Computed values

* Ca4O20Si4SnTi3 (space group No. 2): HSE calculated band gap 5.0 eV
* GaMn6Si5Zr (space group No. 187): r²SCAN magnetic moment per atom 0.0 Bohr magnetons per atom
* Cs2HfO3 (space group Cmc21): r²SCAN elastic shear modulus 8 GPa, E-modulus 22 GPa
* Cu3GeO4 (space group No. 31): r2SCAN+rVV10 incompressibility 112 GPa
* GeRhY (space group No. 62): r²SCAN crystal density 7.83 g cm⁻³, energy above the lowest-energy combination of other phases -31 meV atom⁻¹, cohesive energy (E_coh) 5.53 eV atom⁻¹, total density of states (TDOS) at E_F 0.40 per eV per atom
* RuSi2 (space group Cmce): r2SCAN+rVV10 ΔE_f -0.6 eV atom⁻¹ [measured: RuSi2 (phase not stated): formation enthalpy = -16 kcal/mol (298 K)]
* Co2GdSi2 (space group No. 139): r²SCAN crystal density 7.53 g cm⁻³, energy above the lowest-energy combination of other phases -92 meV atom⁻¹, cohesive energy (E_coh) 5.29 eV atom⁻¹, total density of states (TDOS) at E_F 0.40 per eV per atom
* Bi2Br9Cs2K (space group No. 164): r2SCAN+rVV10 V/N 37 Å^3/atom
* Cd3BeS4 (space group I-42m): HSE calculated smallest direct gap 2.71 eV
* CoF6Zr (space group No. 148): r2SCAN+rVV10 V/N 14 Å^3/atom [measured: volume = 15.07 Å³/atom (diffraction)]
* O6Sn2Ti (100) (space group No. 113): r²SCAN surface energy per unit area 1.2 J/m²
* BBeTa2 (space group No. 11): r²SCAN crystal density 13.21 g cm⁻³, energy above the lowest-energy combination of other phases -47 meV atom⁻¹, cohesive energy (E_coh) 7.07 eV atom⁻¹, total density of states (TDOS) at E_F 0.34 per eV per atom
* CoCu3Y4 (space group No. 25): r²SCAN mean formation energy of a set of vacancies 1.37 eV
* AuLaSi3Sr (111) (space group No. 69): r²SCAN workfunction 3.6 eV
* ordered W0.9375Mo0.0625B (space group No. 5): r²SCAN elastic shear modulus 208 GPa, E-modulus 523 GPa
* Ir2Nb2Pr (105) (space group No. 139): r²SCAN surface energy per unit area 1.9 J/m²